First-principles data

crystal  space group  system  theory  remark  result  observed
Pd2AlSi2  P-3m1  -  GGA-PBE  doubtful: it includes the strain energy of another functional's geometry  heat of formation -0.3 eV atom⁻¹  -
1T-TiSe2  P-3m1  +0.8% biaxial strain in the (0001) plane  rev-vdW-DF2  -  mean atomic volume 22 A^3/atom  unstrained TiSe2 (P-3m1): volume 21.60 Å³/atom (diffraction)
rock-salt SnSe  Fm-3m  -1% biaxial strain in the (001) plane  GGA-PBEsol  -  energy relative to the unstrained structure 3.078 meV per atom; average in-plane normal stress (+ tensile, − compressive) -1.690 GPa  -
iridium platinum germanide IrPtGe2  Pmc21, no. 26  -3.6% (010) biaxial strain  GGA-PBE  -  density of states within about 0.2 eV of the Fermi energy 0.160 states/eV per atom; energy relative to the unstrained structure 39.98 meV per atom; average in-plane normal stress (+ tensile, − compressive) -11.12 GPa  -